compound, symmetry, system, functional, remark, computed band gap [eV], measured
tetragonal Ga3As2P (100), "I-4m2, No. 119", 4.0 Å thick, r2SCAN+rVV10, -, 1.85, -
rhombohedral C, "R-3, No. 148", -, GLLB-SC, -, 4.64, C (phase not stated): band gap 5.48 eV (extrapolated to 0 K)
orthorhombic CrO3, "Ama2, No. 40", -, PBE0, -, 4.13, optical gap 2.0 eV (crystalline)
Al2PAs, Pm, -, TPSS, -, 1.42, -
tetragonal LaZnSbO (100), "P4/nmm, No. 129", 8.4 Å thick, HSEsol, -, 1.18, -
trigonal InAlN2 (11-20), "P3m1, No. 156", 6.6 Å thick, HSE06@PBE, -, 1.91, "Al0.5In0.5N (alloy, wurtzite, P63mc): optical gap 2.56 eV (film, sputtered on sapphire, degenerate n-type 10^20-10^21 cm-3, Burstein-Moss shifted)"
BeMgO2, P3m1, "(11-20) surface, 9.1 Å film", HSE06@PBE, -, 5.09, -
Cd5S4Te, R3m, "(11-20) surface, 4.2 Å film", DFT-PBEsol, -, 2.08, "CdS0.8Te0.2 (alloy): optical gap 2.0 eV (film, direct allowed transition, Tauc plot)"
orthorhombic ZrTi3O8, "Cmmm, No. 65", -, DFT-HSE06, -, 3.57, -
tetragonal SrCaPBr (110), "P4/mmm, No. 123", 9.2 Å thick, DFT-PBE, -, 0.86, -
monoclinic CdZn4Te5, "Cm, No. 8", -, HSE06@PBE, -, 1.78, -
rhombohedral PbSnBr6, "R3, No. 146", "freestanding sheet, 2 layers thick", DFT (LDA), -, 1.42, -
ThS, Fm-3m, "(110) surface, 10.0 Å film", DFT (LDA), -, 0.00, "bulk ThS (Fm-3m): band gap 0 eV (a metal, no gap)"
cubic KH (110), "Fm-3m, No. 225", 7.9 Å thick, rev-vdW-DF2, -, 2.19, -
MoSeTe, P-3m1, "sheet, 5 layers", DFT (LDA), -, 0.34, -
alpha-MoO3, Pnma, "sheet, 2 layers", vdW-DF-C09, -, 1.45, "bulk MoO3 (Pnma): band gap 2.8 eV (powder, diffuse reflectance)"
monoclinic HfZrO4, "Pc, No. 7", -, BLYP, -, 4.03, -
hexagonal Ag3As, "P63/mmc, No. 194", -, PW91, -, 0.00, -
cubic SrCaTi2O6, "Fm-3m, No. 225", -, DFT (LDA), -, 1.86, -
monoclinic BiS2 (001), "C2/m, No. 12", 22.0 Å thick, PBE0@PBE, -, 2.47, "bulk BiS2 (C2/m): optical gap 1.1 eV (at an unstated temperature, by UV-Vis-NIR spectroscopy)"
orthorhombic Ge2SeTe, "Pmc21, No. 26", "freestanding sheet, 3 layers thick", HSE06@PBE, "doubtful: the cells may differ in a second way, such as a distortion that only some of them made, so their differences needn't come from the stated change", 0.59, -
CdI2-type MgI2, "P-3m1, No. 164", "freestanding sheet, 2 layers thick", HSE06@PBE, -, 4.57, -
rhombohedral Li3NbTe3S, "R3m, No. 160", -, HSE06@PBE, -, 2.41, -
SnGeSeTe, Pmc21, "sheet, 1 layer", HSE06@PBE, -, 1.15, -
ZrO2, -, "(100)-oriented film, t ≈ 8 Å, outermost O atoms replaced with S", DFT-PBEsol, -, 1.33, -
Mn2InB2, Cmmm, -, rev-vdW-DF2, -, 0.00, -
tetragonal Ba6PbSnO2, "P4/mmm, No. 123", -, DFT (LDA), -, 0.00, -
Rb12IClBr10, C2/m, -, rSCAN, -, 4.31, -
w-AlN, -, -, HSE06@PBE, -, 5.32, "band gap 6.2 eV (wurtzite, 298 K)"
tetragonal Al5PAs4, "I-4m2, No. 119", -, DFT-HSE06, -, 2.12, -
Cs2SiF6, Fm-3m, "(110) surface, 12.5 Å film", HSE06@PBE, -, 8.47, -
monoclinic InGa3P2As2 (010), "Cm, No. 8", 8.0 Å thick, HSE06@PBE, -, 1.76, -